1. ordered Sn$_{0.75}$Ge$_{0.25}$Te (space group Cm, No. 8), As$_\text{Te}$ center (site 2 of 3), under +1.2% of biaxial strain in the (10-10) plane ({211} on the underlying cubic axes), 12.5% As: DFT (PBEsol) length of lattice vector a 8.646 Å, lattice constant b 8.865 Å, c-axis length 6.194 Å, mean dopant-site bond length (CN = 6) 2.970 Å, relative variation of the volume per atom -2.579 %
2. ordered MoS$_{0.25}$Se$_{1.75}$ (space group P3m1, No. 156), P$_\text{Se}$ center (site 3 of 7), 1 in 21: DFT (LDA) (remark: doubtful) total spin moment per cell 0.054 Bohr magnetons, largest single-site spin moment (m$_{max}$) 0.019 Bohr magnetons
3. NaSbSeTe (space group Pmn2$_1$, No. 31), free-standing 2D crystal, 1 layer: SevenNet-0+D3(BJ) (machine-learned potential) (remark: doubtful) cleavage energy E$_{cl}$ 0.61 J m-2
4. Al$_5$CuMo$_2$ (space group P4/mmm, No. 123): DFT (PBEsol) DOS within ~0.4 eV of E$_F$ 0.180 states/eV per atom
5. AsGaInN(11-20) (space group P3m1, No. 156), 5.6 Å film: DFT (PBE) ionization potential (IP) 4.79 eV
6. Li4Mg8Ga3Ag (space group Pm-3m): PBE+D3(BJ) DOS within ~0.4 eV of E$_F$ 0.239 states/eV per atom
7. β-ClCu: LDA+U calculated lowest direct band-gap energy E$_{dir}$ 1.887 eV; vs experiment: ClCu (zincblende, F-43m): band gap = 3.4 eV
8. Na3LiInVO6 (space group P1): PET-OMAD-S+D3(BJ) (machine-learned potential) (remark: doubtful: the cell and its end members may not have kept one structure) ΔE$_{mix}$ vs. Cm Li$_4$InVO$_6$ and Cm Na$_4$InVO$_6$ 34.84 meV per atom
9. NaCrSe2 (space group R-3m), (11-20) surface, 7.4 Å film: SevenNet-0 (machine-learned potential) specific surface energy 0.54 J m-2
10. ordered NiGe$_{0.5}$Si$_{0.5}$(010) (space group P2$_1$/m, No. 11), 5.1 Å film: DFT (PBEsol) workfunction 4.38 eV
11. AgIn$_5$S$_8$ (space group F-43m, No. 216): DFT (LDA) DOS within ~0.4 eV of E$_F$ 0.037 states/eV per atom
12. Mo (space group Im-3m): DFT (PBE) bulk elastic modulus 260 GPa; vs experiment: bulk modulus = 260.7 GPa (ultrasonic interferometry)
13. Sr2ScVO6 (space group I4/m): DFT (PBEsol) average high-frequency dielectric constant 6.548
14. IrRu(0001) (space group P-3m1, No. 164), 8.6 Å film: DFT (r2SCAN) (remark: doubtful: it includes the strain energy of another functional's geometry) specific surface energy 2.12 J m-2
15. HfNbZrTiO8 (space group I-4): DFT (PBE) (remark: doubtful) mean nearest-neighbour (NN) distance of hafnium for a coordination number of 4 2.123 Å, mean nearest-neighbour (NN) distance of niobium for a coordination number of 4 1.927 Å
16. Y2CN3Br (space group Cmmm): DFT (PBE) bulk elastic modulus 85 GPa
17. α-quartz GeO$_2$(0001), 9.5 Å film: PBE+D3(BJ) specific surface energy 0.98 J m-2
18. Fe3Ni2 (space group Immm): DFT (PBE) DOS within ~0.2 eV of E$_F$ 0.844 states/eV per atom, spin polarisation near the Fermi level -57.54 %, largest single-site spin moment (m$_{max}$) 2.690 Bohr magnetons; vs experiment: Fe0.6Ni0.4 (alloy, Fm-3m): ordered moment = 2.44 μB (polycrystal, for Fe, 298 K, disordered, neutron scattering)
19. C$_4$HfNbTa$_2$ (space group P2/m, No. 10): DFT (r2SCAN) DOS within ~0.4 eV of E$_F$ 0.289 states/eV per atom
20. HfMo(010) (space group Cmmm, No. 65), 7.4 Å film: rev-vdW-DF2 (remark: doubtful: it includes the strain energy of another functional's geometry) specific surface energy 1.97 J m-2
21. layered perovskite F$_4$K$_2$Mn: DFT (PBEsol) largest single-site spin moment (m$_{max}$) 4.067 Bohr magnetons; vs experiment: ordered moment = 4.54 μB (K2NiF4 type, single crystal, for Mn, 4.2 K, neutron scattering)
22. Al$_2$NiRu (space group P4/mmm, No. 123): DFT (r2SCAN) (remark: doubtful: it includes the strain energy of another functional's geometry) ΔE$_f$ -0.75 eV atom⁻¹
23. bct Sn (space group I4/mmm, No. 139): DFT (LDA) calculated energy band gap 0.00 eV; vs experiment: Sn (α (gray tin)): band gap = 0.0 eV
24. zinc-blende AlAs (space group F-43m, No. 216), neutral V$_\text{As}$ center, 32-atom cell: MS2 total spin moment per cell 1 Bohr magnetons, largest single-site spin moment (m$_{max}$) 0.048 Bohr magnetons